{"compound": "HfZr2Se6", "space_group": "I4/mmm, tetragonal", "method": "MACE-MPA-0 (machine-learned potential)", "volume [Å³/atom]": 23.7}
{"compound": "ordered In0.5Al1.5O3", "space_group": "R32, rhombohedral", "system": "+2% (0001) biaxial strain, out-of-plane dimension fixed", "method": "PBE", "computed smallest direct gap [eV]": 3.422}
{"compound": "MnI2", "system": "sheet", "method": "LDA+U", "electron affinity [eV]": 3.60}
{"compound": "wurtzite GaAs", "space_group": "P63mc, hexagonal", "system": "+2.4% (0001) biaxial strain, out-of-plane dimension fixed", "method": "LDA", "remark": "without LO-TO splitting", "top optical phonon [cm-1]": 260, "lab value": "GaAs (P63mc): highest zone-centre phonon = 267 cm⁻¹ (nanostructure, Raman scattering at room temperature)"}
{"compound": "MoV3O8", "space_group": "C2/m, monoclinic", "method": "HSEsol", "net moment [μB/atom]": 0.42}
{"compound": "Al6MoO12", "space_group": "R-3, rhombohedral", "method": "LDA", "remark": "doubtful", "hole mass (harmonic mean over directions) [m_e]": 0.995}
{"compound": "Zr3MoN4", "space_group": "Cmmm, orthorhombic", "method": "PET-OMAD-S (machine-learned potential)", "volume [Å³/atom]": 11.3}
{"compound": "h-ScN", "method": "SevenNet-l3i5 (machine-learned potential)", "remark": "without LO-TO splitting", "top optical phonon [cm-1]": 430, "lab value": "ScN (Fm-3m): highest zone-centre phonon = 340.7 cm⁻¹ (film, spectroscopic ellipsometry)"}
{"compound": "ordered Mg0.75Cd0.25O", "space_group": "Pm-3m, cubic", "system": "at 6 GPa", "method": "CHGNet 0.3.0 (machine-learned potential)", "volume [Å³/atom]": 10.6}
{"compound": "GeSi2O6", "space_group": "C222", "method": "HSEsol", "computed band gap [eV]": 6.47}
{"compound": "Nd2NiO4", "space_group": "I4/mmm", "system": "-2% biaxial strain in the (110) plane", "method": "LAK", "net moment [μB/atom]": 0.86}
{"compound": "MgSb2O6", "space_group": "P-421m, tetragonal", "method": "PBE", "remark": "without LO-TO splitting", "top optical phonon [cm-1]": 771}